Pb4CdSTe4 (space group R-3m) by AM05 => calculated band gap 0.42 eV
HfSnGe2 (space group P3m1) by DFT-HSE06 => calculated band gap 0.29 eV
BeO (space group P42/mnm), at 2.5 GPa by mTASK => calculated band gap 10.03 eV [measured: BeO (wurtzite, P63mc) at ambient pressure: band gap 10.6 eV]
Al4Fe5Si (space group P4/mmm), +3% biaxial strain in the (110) plane, other dimensions held by DFT-HSE06 (remark: doubtful: the cell isn't fully relaxed) => calculated band gap 0.00 eV
LaZnAl3 (space group I-4m2), on the lattice of LaZnGa3 by BEEF-vdW => calculated band gap 0.00 eV
ordered CuIn0.5Ga0.5Se2 (space group I-4) by SCAN => calculated band gap 0.22 eV
ordered In0.2Ga0.8P (space group I-4m2) by evGW@r2SCAN => calculated band gap 2.32 eV
ScAlRh2 (space group Fm-3m), on the lattice of ScZrRh2 by DFT-r2SCAN => calculated band gap 0.00 eV
ScAl3N4 (space group Amm2), +2% biaxial strain in the (010) plane, other dimensions held by TASK => calculated band gap 3.98 eV
ThSiSe (space group I4/mmm), +4.5% shear strain between [110] and [001] by HSE12s => calculated band gap 0.00 eV
CuSrCl4 (space group I4/mcm) by DFT-r2SCAN (remark: not the ground state) => calculated band gap 0.75 eV
Nb2BSb (space group P63/mmc) by HISS => calculated band gap 0.00 eV
Ti3HfAl2C2 (space group P3m1) by WC => calculated band gap 0.00 eV
ordered ScAl0.25Ga0.75 (space group Cm), at 10 GPa by DFT-HSE06 => calculated band gap 0.00 eV
InBi2Te2Se2Cl (space group Cm) by rev-vdW-DF2 => calculated band gap 0.43 eV
CrSbF6 (space group R-3), +4.5% shear strain between [1-100] and [0001] by DFT-HSE06 (remark: doubtful: the k-points may have missed a band edge, or a crossing of bands) => calculated band gap 4.33 eV